DFT results

BaAg2SnS4 in I222 was studied in r²SCAN+rVV10, where its formation energy per atom equals -0.9 eV/atom. EuZnGeS4 in Fddd was studied in r²SCAN0, where its computed electronic band gap equals 2.2 eV. Experimentally, EuZnGeS4 (orthorhombic, Fdd2) has a band gap of 2.26 eV (single crystal). malayaite (CaSnSiO5) was studied in PBE+D3, where its computed smallest valence-to-conduction band separation at the same k-point equals 3.46 eV. Within RPBE, Ba3Cr2O8 in R-3m is found to have a Cr spin magnetic moment m_s of 0.74 μB. huebnerite manganese tungstate was studied in B3LYP, where its computed electronic band gap equals 3.7 eV. Within DFT-PBE, pyrite-type NiSe2 in Pa-3 is found to have a magnetic moment of 0.0 μB per atom. tungsten tetraboride in P6_3/mmc was studied in revPBE+D3, where its average volume per atom equals 8 Å3/atom. Pt2Al3 in P-3m1 was studied in r²SCAN+D4, where its formation energy per atom equals -1.1 eV/atom. When it is measured, the formation enthalpy is -475 kJ/mol (quoted from the de Boer and Pretorius compilations). Within rev-vdW-DF2, Cr2GeC MAX phase in P63/mmc is found to have a bulk modulus K of 194 GPa. Measurements on Cr2GeC (P63/mmc) find a bulk modulus of 165 GPa (sound velocities). Within B3LYP, MnPd in Pm-3m is found to have a formation energy per atom of -0.7 eV/atom. Within DFT-PBE, Ba9SrTi10O30 in P4 (remark: of the electrons alone, at long wavelengths) is found to have an index of refraction (n) of 2.41 and a n_max − n_min of 0.204. Within HSEsol, GdNi in Cmcm is found to have a unit-cell edge length a of 3.657 Å, a unit-cell edge length b of 9.996 Å and a lattice parameter c of 4.318 Å. Measurements on GdNi (Cmcm) find a = 3.778, b = 10.334, c = 4.238 Å (295 K, on the paper's own axes). Within HSEsol, eskolaite (chromia) is found to have an average volume per atom of 9 Å3/atom. Experiment gives it a volume of 9.66 Å³/atom (diffraction). chalcopyrite cadmium tin arsenide (using the r2SCAN-rVV10 relaxed structure) was studied in HISS, where its computed smallest valence-to-conduction band separation at the same k-point equals 0.57 eV. Measurements on it find a band gap of 0.26 eV. Within vdW-DF3-opt2, cubic perovskite potassium magnesium fluoride (remark: without LO-TO splitting) is found to have a highest-frequency Γ mode without LO–TO splitting of 468 cm⁻¹. In experiments on KMgF3 (Pm-3m), the highest zone-centre phonon is 457 cm⁻¹ (at room temperature, by far-infrared reflectivity, on a single crystal). Within r²SCAN+rVV10, CaZn2 in Imma is found to have a polycrystalline shear modulus G of 28.1 GPa, an isotropic Young's modulus of 71.5 GPa, an isotropic transverse contraction ratio of 0.273, an elastic constant C11 of 122 GPa, an elastic constant C12 of 14.9 GPa and an elastic constant C13 of 37.9 GPa.